intermetallic ZrGa2 (space group Cmmm, #65) by r²SCAN → ε″ (interband, 3 eV) 21, ε″ (interband, 5 eV) 11
I-Cu2WS4 (space group I-42m) by r²SCAN+rVV10 → Bader partial charge averaged over Cu sites 0.52 e, Bader partial charge averaged over W sites 1.66 e, Bader partial charge averaged over S sites -0.68 e
Y3Cu2In (space group P4/mmm) by r²SCAN → density of states at the Fermi energy 0.63 per eV per atom
Cu1 Er2 O14 S2 Te2 (space group P-1, #2) by r²SCAN+U → mean atomic volume 13.1 Å^3/atom; vs lab value: volume 13.23 Å³/atom (298 K, diffraction)
intermetallic La2Mg4CoIr (space group Amm2, #38) by r²SCAN → density of states at the Fermi energy 0.53 per eV per atom
Ga2AlTe3 (gallium aluminum telluride) (space group C2/m, #12) by r²SCAN+rVV10 → Bader partial charge averaged over Ga sites 0.49 e, Bader partial charge averaged over Te sites -0.77 e
O12 Rb2 Te3 U1 (space group R-3m, #166) by r²SCAN → mean atomic volume 16.4 Å^3/atom
C5H15B10IO2 (space group P-1) by r²SCAN+rVV10 → theoretical direct gap E_g,dir with spin-orbit coupling included 3.93 eV
Ni4AlGe3 (nickel aluminum germanide) (space group Cm, #8) by r²SCAN → mean Bader basin volume V_Bader of Ni 13.1 Å³, mean Bader basin volume V_Bader of Al 6.7 Å³, mean Bader basin volume V_Bader of Ge 15.4 Å³
ErFe6Ge6 (erbium iron germanide) (space group P6/mmm, #191) by r²SCAN → mean interband ε″ (800–2500 nm) 36
ordered Ba0.5Sr0.5ClF (space group P4mm, #99) by r²SCAN → distance to the convex hull 14 meV per atom, cohesion energy 4.97 eV per atom, density ρ 4.27 g/cm³
perovskite SrBiO3 by r²SCAN → ΔE(VB1–VB2) 0.00 eV
intermetallic Ca2Pd2Pt (space group C2/c, #15) by r²SCAN → lightness (L*) 75, CIELAB a* 1, color parameter b* -1, C* 1
intermetallic Y2Ir4GaSn3 (space group P-4m2, #115) by r²SCAN → mean atomic volume 20.3 Å^3/atom
Rb2Cr2O7 (rubidium chromium oxide) (space group C2/c, #15) by r²SCAN → electric field gradient V_zz at Rb -1.72 ×10²¹ V/m², rubidium electric field gradient (EFG) asymmetry parameter 0.56, absolute value of the nuclear quadrupole coupling constant of rubidium 5.56 MHz, highest NQR transition frequency for Rb 2.93 MHz, electric field gradient V_zz at Cr 3.19 ×10²¹ V/m², chromium electric field gradient (EFG) asymmetry parameter 0.32
Ba6 Se1 Te5 (space group C2/m, #12) by r²SCAN+rVV10 → ΔE(VB1–VB2) 0.00 eV
Y2Co3Ge (space group P63/mmc) by r²SCAN with spin–orbit coupling → spin magnetization μ₀M 0.42 T
intermetallic CaMgPd (space group Pnma, #62) by r²SCAN → R(450 nm) 56 %, R(550 nm) 69 %, R(633 nm) 74 %, R(650 nm) 74 %
Rb2NpZrO6 (space group Fm-3m) by r²SCAN+U → mean atomic volume 14.9 Å^3/atom
intermetallic BaCaMg (space group I4mm, #107) by r²SCAN → ΔH_f -0.03 eV per atom
P2 Se1 Y3 (space group I4/mmm, #139) by r²SCAN → occupation n_4d per Y atom 2.0, occupation n_3p per P atom 4.0, barycentre of the filled part of the P 3p band referenced to the Fermi energy -3.07 eV, occupation n_4p per Se atom 4.6, barycentre of the filled part of the Se 4p band referenced to the Fermi energy -4.99 eV
Cl3 Cu3 H6 O6 Y1 (space group P-3m1, #164) by r²SCAN → shear modulus 28.8 GPa, tensile modulus 75.4 GPa, Poisson's ratio σ 0.31, density ρ 3.66 g/cm³, B 65.2 GPa, A^U 0.71
intermetallic BaPt2Sn (space group Pnma, #62), 119Sn Mössbauer effect by r²SCAN → Sn isomer shift relative to CaSnO3 or SnO2 1.71 mm/s, ΔE_Q(Sn) 0.89 mm/s, electric field gradient V_zz at Sn -9.61 ×10²¹ V/m², tin electric field gradient (EFG) asymmetry parameter 0.85
intermetallic Mg5GaSn (space group P4/mmm, #123) by r²SCAN → mean interband ε″ (800–2500 nm) 24
intermetallic IrZn3 (space group I4/mmm, #139) by r²SCAN → D(E_F) with spin-orbit interaction 0.32 per eV per atom, cohesive energy including spin-orbit coupling 2.95 eV per atom
Bi2AuSe2 (bismuth gold selenide) (space group P2_1/m, #11) by HSE → theoretical band gap E_g 0.00 eV
intermetallic TiMn2Pt3 (space group Cmmm, #65) by r²SCAN → magnitude of the Ti spin magnetic moment with spin-orbit coupling 0.72 μ_B, total spin magnetic moment with spin-orbit coupling 1.25 μB per formula unit
Ag1 As4 Ge1 Sn2 (space group I-42m, #121) by r²SCAN+rVV10 → bare plasma frequency ω_pl 3.31 eV, square root of the mean-square Fermi velocity 6.37 ×10⁵ m/s, product of resistivity and mean free path 29.6 ×10⁻¹⁶ Ω m², lowest Drude plasma frequency 2.83 eV, maximum Drude plasma frequency 3.52 eV, ρ × λ (best axis) 26.9 ×10⁻¹⁶ Ω m²
Pd4Al3Si (palladium aluminum silicide) (space group R3, #146) by r²SCAN → incompressibility 170 GPa
SiI3 (space group R-3) by r²SCAN+rVV10 → mean atomic volume 40.9 Å^3/atom; vs lab value: volume 40.90 Å³/atom (173 K, diffraction)
intermetallic Zr6Co2Cu (space group Immm, #71) by r²SCAN → mean atomic volume 19.1 Å^3/atom
EuGd(PO4)2 (space group I-4m2) by r²SCAN → distance to the convex hull 3 meV per atom, cohesion energy 6.08 eV per atom, density ρ 5.51 g/cm³